Simulation summary

| compound | symmetry | system | experiment | functional | remark | computed band gap [eV] |
|---|---|---|---|---|---|---|
| CdCu₂O₃ | I4̄m2 | - | - | LAK | - | 0.19 |
| rutile titanium(IV) oxide | - | -1.5% biaxial strain in the (110) plane | unstrained TiO2 (rutile, P42/mnm): band gap = 3.05 eV | WC | - | 1.90 |
| CuPt-ordered Ga2PAs | R3m | +1% biaxial strain in the (0001) plane | unstrained Ga2PAs (alloy, F-43m): band gap = 2.0 eV (300 K) | PBE0@PBE | - | 2.30 |
| HfTiGe2O8 | Immm | - | - | r2SCAN | - | 2.02 |
| NbSSe | - | sheet | - | revPBE | - | 0.00 |
| Ga₃LuO₆ | Cm | +2.4% biaxial strain in the (010) plane | - | PBE | - | 2.03 |
| GaIn₂SSe₂ | - | 2D slab, +0.75% uniaxial strain along a shortest lattice vector | - | HSE06@PBE | - | 2.36 |
| Co₃Fe₅ | C2/m | -1.2% biaxial strain in the (001) plane | - | PBEsol | - | 0.00 |
| ordered Ge₀.₂₅Si₀.₇₅ | P3m1 | -3% biaxial strain in the (0001) plane | - | HSE06@PBE | - | 0.78 |
| NbO₈Zr₃ | I4/mmm | at 4.5 GPa | - | PBEsol | - | 0.00 |
| Al₅InN₅Sb | P3m1 | +2% biaxial strain in the (0001) plane | - | PBEsol | - | 0.00 |
| scandium orthoaluminate | R3c | +3% biaxial strain in the (0001) plane | - | GW (G0W0@PBEsol) | - | 6.69 |
| ordered Cd₀.₂₅Mg₀.₇₅O | P3m1 | +3.6% shear strain between [0001] and [11-20] | - | HSE06@PBE | - | 2.56 |
| Ga₂Ge₂O₅ | P3̄m1 | - | - | HSE06@PBE | - | 1.36 |
| ZrNBr | - | sheet | - | HSE06@PBE | - | 3.14 |
| Li2SeO | P63mc | - | - | TPSS | - | 0.00 |
| ThFe2 | Fd-3m | no spin | - | LDA | - | 0.00 |
| S₅SeZn₆ | P4̄m2 | - | - | HSE06+D3(BJ) | - | 3.17 |
| ordered Ba₀.₅Sr₀.₅RuO₃ | Imm2 | +2.4% biaxial strain in the (001) plane | - | TPSS | - | 0.00 |
| InO₄ScZn | R3m | -3% uniaxial strain along [1-100] | - | HSE06 | - | 3.42 |
| Cd2ZnTe3 | Cmc21 | +2% biaxial strain in the (010) plane | - | LAK | - | 1.44 |
| ordered InGa₀.₅Al₀.₅O₃ | Cm | - | - | B3LYP | - | 3.36 |
| HgInPt | P3m1 | P3m1 order with 67% unlike pairs | - | LDA | - | 0.00 |
| AlB2N3 | Cmcm | at 2 GPa | - | HSE06@PBE | - | 4.22 |
| Cl₂Li₅N | R3̄m | +0.75% uniaxial strain along [1-100] | - | HSE06 | - | 3.13 |
| rocksalt zinc monoxide | - | - | ZnO (phase not stated): band gap = 3.37 eV (direct, bulk, approximate) | HSE06 | - | 2.67 |
| lanthanum copper oxysulfide | P4/nmm | - | band gap = 3.1 eV (298 K) | GW (G0W0@PBE) | - | 2.50 |
| CdCs₄F₁₂Ni₃ | R3̄m | - | - | HSE03 | - | 5.45 |
| CdPbSSe | Pmm2 | - | - | HSEsol | - | 1.35 |
| ordered Hf₀.₅Zr₀.₅Se₂ | P3̄m1 | - | - | LDA | doubtful: the gap is so narrow that the bands may be crossed or inverted | 0.03 |
| Zn6SeTe5 | P3m1 | +1% uniaxial strain along [1-100] | - | r2SCAN | - | 1.18 |
| yttrium(III) phosphide | Fm3̄m | - | band gap = 1.0 eV | HSE06 | - | 0.00 |